Simulation summary

| Compound | Space group | Case | observed | Functional | Result |
|---|---|---|---|---|---|
| V₆AlZn | Amm2, #38 | - | - | r²SCAN+rVV10 | density of states within about 0.2 eV of the Fermi level 0.869 states/eV per atom |
| NaLi₂Ag₃C₆ | R32, #155 | - | - | HSE06 hybrid DFT | volume 19 Å³ per atom |
| PbSnSe₂ | P4/nmm, #129 | - | - | GAM | volume 33 Å³ per atom |
| CdIn₂SiO₆ | R3, #146 | - | - | WC | calculated band gap 1.4 eV |
| eta-Mn₃N₂ | - | - | - | PBEsol+SOC | magnetic moment 0.0 μB per atom |
| Mg₂Cd₃S₄Se | R3m, #160 | - | - | DFT (PBEsol) | volume 24 Å³ per atom |
| In₃AlS₆ | Cm, #8 | - | - | rVV10 | calculated smallest direct gap 1.001 eV |
| Sc₂ZrN₃ | P-3m1, #164 | - | - | HISS | calculated band gap 0.0 eV |
| ZrCo₂BSi | I4mm, #107 | - | - | DFT (PBEsol) | lowest optical phonon at the zone centre (negative if imaginary) 170.7 cm⁻¹; resistivity from phonons at 300 K (in the basal plane) 24.91 μΩ cm; resistivity from phonons at 300 K (along c) 10.32 μΩ cm; electron-phonon coupling constant λ 0.273; electrons' mean free path at 300 K 7.763 nm |
| orthorhombic NiGe | Pnma | +2% uniaxial strain along [001] | unstrained NiGe (Pnma): volume 13.40 Å³/atom (diffraction) | DFT (PBEsol) | volume 13 Å³ per atom |
| CsKSn₂O₃ | C2, #5 | - | - | r2SCAN meta-GGA | density 4.515 g/cm³; mean distance to the nearest neighbour 2.329 Å; lattice constant a 12.37 Å; lattice constant b 8.770 Å; lattice constant c 8.737 Å; β of the conventional cell 134.8 ° |
| VMoAs₂ | P-3m1, #164 | - | - | optB88-vdW | volume 16 Å³ per atom |
| Ag₂TlInI₄ | P2/m, #10 | - | - | DFT (PBEsol) | bulk modulus 30 GPa |
| TiRh₂Li | P4/mmm, #123 | on the lattice of TiRh2Zn | - | r2SCAN meta-GGA | phonon-limited resistivity at 300 K 7 μΩ cm |
| ZrIn₃ | I4/mmm, #139 | +1.2% biaxial strain in the (001) plane | - | HSEsol | lowest optical phonon at the zone centre (negative if imaginary) 80.31 cm⁻¹ |
| AgAlS₂ | R-3m, #166 | -3.6% uniaxial strain along [1-100] | unstrained AgAlS2 (P3m1): volume 18.14 Å³/atom (diffraction) | DFT (PBEsol) | volume 19 Å³ per atom |